Calculations on GeFCl in P4/nmm, #129 with DFT-r2SCAN (remark: doubtful) yield a hole mass (harmonic mean over directions) of 0.786 m_e.
With DFT-PBEsol, we obtain for K3Ca2SbO6 in Fddd, #70 (+2.25% shear strain between [001] and [010]) (remark: doubtful) a hole mass (harmonic mean over directions) of 2.634 m_e.
With PBE+D3(BJ), we obtain for In2GaAlS6 in R3, #146 a hole mass (harmonic mean over directions) of 0.687 m_e.
With DFT (LDA), we obtain for LiInO2 (lithium indium oxide) in R-3m, #166 (remark: doubtful) a hole mass (harmonic mean over directions) of 1.064 m_e.
With DFT-PBEsol, we obtain for MgLaLuSe4 in I4mm, #107 a hole mass (harmonic mean over directions) of 0.583 m_e.
Calculations on Li2CdZnP2 in R3m, #160 with PBE+D3 yield a hole mass (harmonic mean over directions) of 0.188 m_e.
Calculations on MoSeS (molybdenum sulfide selenide) in P-6m2, #187 (+0.75% biaxial strain in the (0001) plane) with PBE+D3(BJ) yield a hole mass (harmonic mean over directions) of 0.815 m_e, an energy relative to the unstrained cell of 1.442 meV/atom and a mean in-plane stress, positive in tension of 1.827 GPa.
With r2SCAN+D3(BJ), we obtain for H4SnN2F2 in C2/m, #12 (+0.75% shear strain between [001] and [010]) (remark: doubtful) a hole mass (harmonic mean over directions) of 0.981 m_e.
Calculations on hexagonal boron nitride with DFT (LDA) (remark: doubtful) yield a hole mass (harmonic mean over directions) of 0.878 m_e.
With DFT-r2SCAN, we obtain for Pb7S6Se in C2/m, #12 (-1% uniaxial strain along [001]) (remark: doubtful) a hole mass (harmonic mean over directions) of 0.146 m_e.
With vdW-DF2, we obtain for InGa3O6 in Cm, #8 (-3% uniaxial strain along [100], other dimensions held) (remark: doubtful) a hole mass (harmonic mean over directions) of 3.175 m_e.
Calculations on La2CrO6 in I-42m, #121 (-0.5% biaxial strain in the (001) plane) with DFT-PBE (remark: doubtful) yield a hole mass (harmonic mean over directions) of 2.495 m_e.
Calculations on CaPbTi2O5Se in Amm2 with DFT-PBE yield a hole mass (harmonic mean over directions) of 0.580 m_e.
With DFT-PBE, we obtain for Sc5AlIn2N8 in P2, #3 (-2.25% biaxial strain in the (001) plane, other dimensions held) a hole mass (harmonic mean over directions) of 0.528 m_e.
With DFT (LDA), we obtain for 2H-tungsten disulfide in P6_3/mmc, #194 (+3% biaxial strain in the (0001) plane) a hole mass (harmonic mean over directions) of 0.542 m_e, an energy relative to the unstrained cell of 28.32 meV/atom and a mean in-plane stress, positive in tension of 8.516 GPa. In experiments on WS2 (single layer, P63/mmc), the hole mass is 0.4 m_e (monolayer, film, 110 K, ARPES).
With DFT-PBE, we obtain for SrTiO3 (strontium titanate) in Pm-3m, #221 (on the lattice of SrZrO3) (remark: doubtful) a hole mass (harmonic mean over directions) of 1.335 m_e.
Calculations on HfZr3O8 in Amm2 (+1.5% uniaxial strain along [100]) with DFT-PBEsol (remark: doubtful) yield a hole mass (harmonic mean over directions) of 1.528 m_e.
With DFT (LDA), we obtain for PbSiF6 (lead fluorosilicate) in R-3, #148 (+1% biaxial strain in the (10-10) plane, other dimensions held) (remark: doubtful) a hole mass (harmonic mean over directions) of 4.899 m_e.
With DFT-PBEsol, we obtain for ZrGeSi2O8 in I-4, #82 (remark: doubtful) a hole mass (harmonic mean over directions) of 1.285 m_e.
Calculations on β-germanium nitride (+2.4% biaxial strain in the (0001) plane) with DFT-r2SCAN (remark: doubtful) yield a hole mass (harmonic mean over directions) of 2.619 m_e.
Calculations on ZrTi3O8 in C222, #21 with DFT-r2SCAN (remark: doubtful) yield a hole mass (harmonic mean over directions) of 2.431 m_e.
With DFT (LDA), we obtain for ZrPtGe in F-43m, #216 a hole mass (harmonic mean over directions) of 0.395 m_e, a shear modulus (Hill average) of 66.92 GPa, a Young's modulus (Hill average) of 177.3 GPa, an elastic constant C11 of 235.3 GPa and an elastic constant C12 of 135.1 GPa.
With DFT (LDA), we obtain for PbGe5 in P2_1, #4 (remark: doubtful: the gap is so narrow that the bands may be inverted) a hole mass (harmonic mean over directions) of 0.307 m_e.
Calculations on Rb3NaLi4S4 in P-43m, #215 with DFT (LDA) yield a hole mass (harmonic mean over directions) of 2.307 m_e.
With r2SCAN+rVV10, we obtain for LaTaO4 (lanthanum tantalate) in P2/c, #13 (-1% uniaxial strain along [001]) a hole mass (harmonic mean over directions) of 1.839 m_e, an energy relative to the unstrained cell of 0.816 meV/atom and a uniaxial stress, positive in tension of -1.887 GPa.
With DFT-PBE, we obtain for LiNiO6Br in P312, #149 (remark: doubtful) a hole mass (harmonic mean over directions) of 5.588 m_e.
Calculations on Sn2Ge2SeTe3 in Cm, #8 (+1.5% uniaxial strain along [001]) with GLLB-SC yield a hole mass (harmonic mean over directions) of 0.316 m_e.
Calculations on W4SeS7 in Cm, #8 (-2% biaxial strain in the (100) plane) with PBE+D3(BJ) yield a hole mass (harmonic mean over directions) of 0.759 m_e, an energy relative to the unstrained cell of 13.81 meV/atom and a mean in-plane stress, positive in tension of -6.326 GPa.
With GLLB-SC, we obtain for MgCd2HgTe4 in Cm, #8 a hole mass (harmonic mean over directions) of 0.222 m_e.
With DFT-PBEsol, we obtain for matlockite-type SrFCl in P4/nmm a hole mass (harmonic mean over directions) of 1.438 m_e.
Calculations on Ba2YTaO6 (barium yttrium tantalate) in P4/mmm, #123 with DFT-PBE (remark: doubtful) yield a hole mass (harmonic mean over directions) of 0.714 m_e.
Calculations on β-lithium gallate (-1.5% uniaxial strain along [010]) with DFT-PBEsol yield a hole mass (harmonic mean over directions) of 1.171 m_e, an energy relative to the unstrained cell of 0.920 meV/atom and a uniaxial stress, positive in tension of -1.606 GPa.